Compound & Symmetry & Method & Result & expt. \\
\hline
La2GeSe & P4/mmm & r2SCAN+rVV10 & total magnetic moment per atom 0.00 μ_B/atom & - \\
RhTe6Cl3 & R-3c & DD-r2SCANH with spin-orbit coupling & calculated band gap Eg 1.44 eV & - \\
RaCa2F6 & Immm & HSE06 & formation enthalpy -3.95 eV per atom & - \\
In4Te3 (tetraindium tritelluride) & Pnnm & HSE06 & calculated band gap Eg 0.48 eV & band gap 0.48 eV \\
Na2Sn2O3 & I213 & HSE06 & calculated minimum direct band gap 0.81 eV & - \\
Na2AgSbS3 & Cm & r²SCAN & formation enthalpy -0.75 eV per atom & - \\
Sn4SeBr6 & Cm & r2SCAN+rVV10 & formation enthalpy -0.73 eV per atom & - \\
CsTlI3 & Cm & r2SCAN+rVV10, from the optical spectrum & intraband plasma frequency 3.09 eV & - \\